Mo4ZnGeC2 (space group P-6m2) was studied in PBEsol, where its formation energy from the elements equals -0.12 eV/atom.

Within MACE-MPA-0 (machine-learned potential), Ti6PtSn2 (space group P-62m) is found to have a formation energy from the elements of -0.43 eV/atom.

LaScO3 (space group P63/mmc) was studied in SevenNet-0+D3(BJ) (machine-learned potential), where its formation energy from the elements equals -3.59 eV/atom.

Au3GaSb2 (space group I4/mmm) was studied in r2SCAN, where its formation energy from the elements equals -0.04 eV/atom.

Ti4TaAg3 (space group P4/mmm) was studied in HSE06, where its formation energy from the elements equals 0.12 eV/atom.

Within r2SCAN, CuPt-ordered Ga2PAs is found to have a formation energy from the elements of -0.48 eV/atom.

InGa3P3Sb (space group Pm) was studied in PBEsol, where its formation energy from the elements equals -0.21 eV/atom.

MgScTa (space group P3m1) was studied in PBEsol, where its formation energy from the elements equals 0.18 eV/atom.

Within PBEsol, K2Li2MgZnTe4 (space group Cm) is found to have a formation energy from the elements of -0.90 eV/atom.

NaSc2BiO6 (space group R3) was studied in WC (remark: doubtful: it includes the strain energy of another functional's geometry), where its formation energy from the elements equals -2.37 eV/atom.

In2Sc3N5 (space group C2/m) was studied in r2SCAN, where its formation energy from the elements equals -1.26 eV/atom.

Within PBEsol, MoGeAs (space group P3212) is found to have a formation energy from the elements of 0.00 eV/atom.

TiGeSi (space group Fdd2) was studied in GAM, where its formation energy from the elements equals -0.76 eV/atom.

Within PET-OMAD-S (machine-learned potential), Sr3CaMg2 (space group P4/mmm) is found to have a formation energy from the elements of -0.03 eV/atom.

Within r2SCAN, Cs2RuCl6 (space group Fm-3m) (remark: doubtful: the run may have ended in a false, metastable or unconverged electronic or spin state) is found to have a formation energy from the elements of -1.54 eV/atom.

SrCuAg (space group P-6m2) was studied in PBEsol, where its formation energy from the elements equals -0.11 eV/atom.

Within r2SCAN, Zn2Ge2PAs3 (space group C2) is found to have a formation energy from the elements of -0.24 eV/atom.

Within r2SCAN, HgAl4As4Se (space group R3m) is found to have a formation energy from the elements of -0.56 eV/atom.

Co2MnSn (space group Fm-3m) was studied in LDA, where its formation energy from the elements equals -0.06 eV/atom. Experimentally, it has a formation enthalpy of -62.41 kJ/mol (powder, 298 K, high-temperature direct synthesis calorimetry).

CoNiZnSn (space group F-43m) was studied in r2SCAN (remark: doubtful), where its formation energy from the elements equals -0.07 eV/atom.

Within HSE06, Na2AcLuTe4 (space group P2/m) is found to have a formation energy from the elements of -1.53 eV/atom.

NbIr2Ga (space group I4/mmm) was studied in MACE-MPA-0 (machine-learned potential), where its formation energy from the elements equals -0.55 eV/atom.

Within PBEsol, Ra2SrSeS2 (space group C2/c) is found to have a formation energy from the elements of -1.99 eV/atom.

Within HSE06, Si4GeSn3 (space group Pmm2) is found to have a formation energy from the elements of 0.14 eV/atom.

Within PBEsol+D3, LaAlS2 (space group Pmn21) is found to have a formation energy from the elements of -1.65 eV/atom.

Ba3PtO4 (space group I4/mmm) was studied in LDA (remark: doubtful: it includes the strain energy of another functional's geometry), where its formation energy from the elements equals -2.55 eV/atom.

defect chalcopyrite CdGa2S4 was studied in PBEsol, where its formation energy from the elements equals -0.71 eV/atom.

Within HSE06, AgPdSn2 (space group P4/mmm) is found to have a formation energy from the elements of -0.20 eV/atom.

YAg4In (space group F-43m) was studied in SevenNet-l3i5 (machine-learned potential), where its formation energy from the elements equals -0.22 eV/atom.

HfAuCu4 (space group F-43m) was studied in r2SCAN+SOC, where its formation energy from the elements equals -0.29 eV/atom.

Within SCAN, TiNbMoPt (space group F-43m) is found to have a formation energy from the elements of -0.59 eV/atom.

Within r2SCAN, Rb2TeCl6 (space group I4/m) is found to have a formation energy from the elements of -1.49 eV/atom. As measured, Rb2TeCl6 (Fm-3m) has a formation enthalpy of -1237 kJ/mol, or -1.425 eV/atom (single crystal, 298 K).